{"compound": "MgPd5", "space_group": "Cmmm", "system": "at 4.5 GPa", "method": "HSE", "lowest zone-center optical phonon frequency (negative if imaginary) [cm⁻¹]": 119.1}
{"compound": "Zr2Y", "space_group": "R-3m, No. 166", "method": "r²SCAN", "calculated density [g/cm3]": 5.725, "mean NN distance [angstrom]": 3.194, "lattice parameter a [angstrom]": 3.358, "lattice constant c [angstrom]": 24.18, "⟨d⟩ from the Zr site to its 12 NNs [angstrom]": 3.311}
{"compound": "VHfSi2O7", "space_group": "C2, No. 5", "method": "BEEF-vdW", "mean atomic volume [Å³/atom]": 12.0}
{"compound": "AlGaInAs3", "space_group": "C2221, No. 20", "method": "GGA-PBEsol", "heat of formation [eV atom⁻¹]": -0.31}
{"compound": "Y2O3", "space_group": "Pbcn", "system": "at 10 GPa", "method": "GGA-PBEsol", "lowest zone-center optical phonon frequency (negative if imaginary) [cm⁻¹]": 90.30, "⟨ε_∞⟩": 4.407, "zero-frequency electronic refractive index (directional average)": 2.099, "expt.": "Y2O3 (Ia-3) at ambient pressure: electronic permittivity 3.7 (from n squared), refractive index 1.89 (polycrystal, at 1060 nm)"}
{"compound": "In4S4TeSe", "space_group": "Imm2, No. 44", "system": "+4.5% shear strain between [010] and [001]", "method": "GGA-PBEsol", "lowest zone-center optical phonon frequency (negative if imaginary) [cm⁻¹]": 32.13, "⟨ε_∞⟩": 5.648, "zero-frequency electronic refractive index (directional average)": 2.377}
{"compound": "Al3VZr2", "space_group": "R-3m, No. 166", "method": "HSE", "remark": "without LO-TO splitting", "ω_max(Γ) [cm⁻¹]": 456}
{"compound": "Mg2Cd3SeTe4", "space_group": "I-4m2, No. 119", "method": "GGA-PBEsol", "lowest zone-center optical phonon frequency (negative if imaginary) [cm⁻¹]": 29.89}
{"compound": "Lu2SiGeS2", "space_group": "P-4m2, No. 115", "method": "HSE", "mean atomic volume [Å³/atom]": 19.4}
{"compound": "MnK2Cl4Br2", "space_group": "I4/mmm, No. 139", "method": "r²SCAN", "largest single-site spin moment (m_max) [Bohr magnetons]": 3.063}
{"compound": "CaZn5S4Te2", "space_group": "P3m1", "method": "r²SCAN", "hole effective mass (harmonic mean over directions) [m₀]": 0.614}
{"compound": "Cd5SSe3Te", "space_group": "R3m, No. 160", "method": "PET-MAD-S 1.6 (machine-learned potential)", "mean atomic volume [Å³/atom]": 29.3}
{"compound": "AlRhPt2", "space_group": "P4/mmm, No. 123", "method": "LDA", "N(E) within ~0.2 eV of E_F [states/eV per atom]": 0.673, "Fermi velocity averaged over the Fermi surface [10⁵ m/s]": 4.876}
{"compound": "4H-Ge", "method": "GGA-PBEsol", "mean atomic volume [Å³/atom]": 23.0, "expt.": "Ge (Fd-3m): volume 22.63 Å³/atom (diffraction)"}
{"compound": "TiNbSe", "space_group": "P4/nmm", "method": "LDA", "N(E) within ~0.4 eV of E_F [states/eV per atom]": 0.680}
{"compound": "AlBAs2", "space_group": "Pmn21, No. 31", "method": "HSE", "heat of formation [eV atom⁻¹]": -0.16}
{"compound": "Sn2Ga4TeS", "space_group": "I-4, No. 82", "method": "MN15", "calculated VBM–CBM gap [eV]": 1.74}
{"compound": "K2BrI", "space_group": "R-3m, No. 166", "method": "HSE", "calculated lowest direct band-gap energy E_dir [eV]": 4.796}
{"compound": "InGaMgO4", "space_group": "Imma", "method": "r²SCAN", "hole effective mass (harmonic mean over directions) [m₀]": 1.383}
{"compound": "MgCaSi", "space_group": "P63mc, No. 186", "method": "PBEsol+SOC", "remark": "doubtful: it includes the strain energy of another functional's geometry", "heat of formation [eV atom⁻¹]": -0.40}
{"compound": "BiScLi2Te4", "space_group": "P2/m, No. 10", "method": "optB88-vdW", "remark": "doubtful", "electron effective mass [m₀]": 0.66}
{"compound": "AgCuY2Se4", "space_group": "Cm, No. 8", "method": "r²SCAN+D3(BJ)-ATM", "hole effective mass (harmonic mean over directions) [m₀]": 0.521}
{"compound": "Hf2S2SeTe", "space_group": "P3m1, No. 156", "method": "rVV10", "C33 [GPa]": 41.33, "C44 [GPa]": 10.05, "ν_H": 0.246}
{"compound": "AlCr", "space_group": "Pm-3m, No. 221", "method": "LDA", "remark": "not the ground state", "N(E) within ~0.2 eV of E_F [states/eV per atom]": 0.501, "Fermi velocity averaged over the Fermi surface [10⁵ m/s]": 3.882, "spin polarization near E_F [%]": -29.16, "largest single-site spin moment (m_max) [Bohr magnetons]": 2.675}
{"compound": "SnTiO4", "space_group": "I-4m2, No. 119", "method": "RS-DDH", "calculated VBM–CBM gap [eV]": 4.16}
{"compound": "Sc4Hf2AlInC2", "space_group": "I4/mmm", "method": "SCAN+rVV10", "mean atomic volume [Å³/atom]": 17.9}
{"compound": "NiBaGe", "space_group": "P4/nmm, No. 129", "system": "on the lattice of CaNiGe", "method": "r²SCAN", "mean NN distance [angstrom]": 2.598, "⟨d⟩ from the Ba site to its 10 NNs [angstrom]": 3.207}
{"compound": "CaSr2Ba2O5", "space_group": "Cm, No. 8", "method": "SevenNet-l3i5 (machine-learned potential)", "mean atomic volume [Å³/atom]": 18.8}
{"compound": "Cr3MnSn2", "space_group": "P4mm", "method": "HSE03", "mean atomic volume [Å³/atom]": 13.9}
{"compound": "TiSrF6", "space_group": "R-3m, No. 166", "method": "GGA-PBEsol", "lowest zone-center optical phonon frequency (negative if imaginary) [cm⁻¹]": -49.87}
{"compound": "PbSrBa", "space_group": "F-43m, No. 216", "method": "LDA", "compression modulus [GPa]": 25}
{"compound": "beta-TiAl2O5", "space_group": "Cmcm, No. 63", "system": "+1.5% biaxial strain in the (100) plane", "method": "GGA-PBEsol", "remark": "without LO-TO splitting", "ω_max(Γ) [cm⁻¹]": 847}